Within DFT (PBEsol), a sheet of Mo3S5Se is found to have a formation energy from the elements of -0.93 eV per atom.

Within DFT (PBEsol), GeSiO4 in F-43m is found to have an electron effective mass m* of 0.49 m0.

rhombohedral Bi1 O6 Sc1 Ti2 in R3 (with the lattice vectors of ScAl2BiO6) was studied in DFT (PBEsol), where its nearest-neighbor distance averaged over all atoms equals 1.965 Å and its mean bond length between the Ti site and its 6 nearest neighbours equals 1.952 Å.

Cr2GaC MAX phase (uniaxial [1-100] strain of -3%) was studied in DFT (PBEsol), where its average Poisson strain equals 0.725 %.

MgZnO2 in R-3m was studied in DFT (PBE), where its energy difference ΔE with respect to the Cm phase equals 41.14 meV atom⁻¹.

Within TPSS, orthorhombic La1 Nb1 O6 Sr2 in Pmm2 ((001) biaxial strain, ε = +3%) is found to have a computed direct band gap of 2.546 eV.

Within DFT (PBE), trigonal Cd2 Cu1 O4 Zn1 in P3m1 is found to have a ρ_calc of 6.026 g cm⁻³, a nearest-neighbor distance averaged over all atoms of 2.042 Å, an a of 3.428 Å, a c-axis lattice parameter of 11.31 Å and a mean bond length between the Cu site and its 4 nearest neighbours of 2.020 Å.

La3RuAl2O9 in P4/mmm was studied in DFT (PBEsol) (remark: doubtful), where its max. atomic spin moment m_s equals 0.170 μB.

tetragonal As2 F2 O1 Sr2 Ti2 in I4/mmm was studied in DFT (r2SCAN), where its near-Fermi-level density of states (DOS, window half-width ≈ 0.2 eV) equals 0.384 states/eV per atom.

rock-salt VC was studied in optB88-vdW (remark: without LO-TO splitting), where its highest phonon wavenumber at q = 0 (without LO–TO splitting) equals 530 cm^-1.

Within DFT-LDA, zinc-blende GaBi (4 GPa) (remark: doubtful) is found to have a near-Fermi-level density of states (DOS, window half-width ≈ 0.2 eV) of 0.065 states/eV per atom.

Within PET-MAD-S 1.6 (machine-learned potential), orthorhombic Br1 Cl2 Cs3 in Immm (remark: without LO-TO splitting) is found to have a highest phonon wavenumber at q = 0 (without LO–TO splitting) of 114 cm^-1.

wurtzite InN was studied in GFN1-xTB (tight binding), where its wavenumber of the lowest-lying optical phonon at the Brillouin zone centre (negative if imaginary) equals 67.90 cm^-1.

Within DFT-LDA, trigonal S4 Se2 Sn2 Ta1 in P-3m1 (remark: doubtful: it includes the strain energy of another functional's geometry) is found to have a formation energy from the elements of -0.60 eV per atom.

Within rSCAN, tetragonal Fe1 Pd3 in I4/mmm is found to have a net magnetization of 1.04 μ_B/atom. Experiment gives Fe1 Pd3 (Pm-3m) a saturation moment per atom of 1.1 μB (magnetic induction).

half-Heusler ScPdSb was studied in PET-OMat-S (machine-learned potential), where its Voigt–Reuss–Hill shear modulus equals 49.34 GPa, its isotropic Young's modulus in the Voigt–Reuss–Hill (VRH) scheme equals 127.4 GPa, its second-order elastic constant C11 equals 151.9 GPa, its second-order elastic constant C12 equals 76.85 GPa, its second-order elastic constant C44 equals 59.27 GPa and its Poisson's ratio (Voigt–Reuss–Hill average) equals 0.291.

Within DFT (PBE), monoclinic Co2 Pt1 Si4 Ti1 in Pm (uniaxial [100] strain of -3%) is found to have an a of 5.343 Å, a unit-cell parameter b of 3.372 Å, a c-axis lattice parameter of 6.068 Å, a ρ_calc of 7.188 g cm⁻³, a nearest-neighbor distance averaged over all atoms of 2.345 Å and a shortest bond length from Pt to its first coordination sphere of 2.432 Å.

monoclinic Co1 Cr1 Sn2 in P2/m was studied in DFT (r2SCAN), where its near-Fermi-level density of states (DOS, window half-width ≈ 0.4 eV) equals 0.525 states/eV per atom, its electron spin polarization in an energy window around E_F equals -11.82 % and its max. atomic spin moment m_s equals 3.128 μB.

monoclinic C1 N4 Sr2 Zr1 in C2/m was studied in PET-MAD-S 1.6 (machine-learned potential), where its average volume per atom equals 13.8 Å^3/atom.

tetragonal La1 Pt2 Si2 in I4/mmm was studied in DFT (PBE), where its near-Fermi-level density of states (DOS, window half-width ≈ 0.2 eV) equals 0.597 states/eV per atom.

cubic Cu1 Li1 Mn4 S8 in F-43m was studied in DFT (PBEsol), where its average volume per atom equals 15.8 Å^3/atom.

Within DFT-LDA, SrAl2HfO6 in P4/mmm is found to have an average volume per atom of 9.6 Å^3/atom.

vacancy-ordered double perovskite Cs2SnCl6 in Fm-3m was studied in DFT (PBEsol), where its wavenumber of the lowest-lying optical phonon at the Brillouin zone centre (negative if imaginary) equals 46.31 cm^-1, its ε_∞ (isotropic average) equals 2.976, its isotropically averaged refractive index n(λ → ∞) equals 1.725 and its optical anisotropy Δn (n_e − n_o) equals 0.000. In the lab, Cs2SnCl6 (Fm-3m) shows a refractive index of 1.672 (cubic, at 589 nm).

Within DFT (PBEsol), gamma-WO3 ((001) biaxial strain, ε = +1%) (remark: doubtful) is found to have a directional harmonic mean hole mass ⟨1/m_h*⟩⁻¹ of 1.733 m0.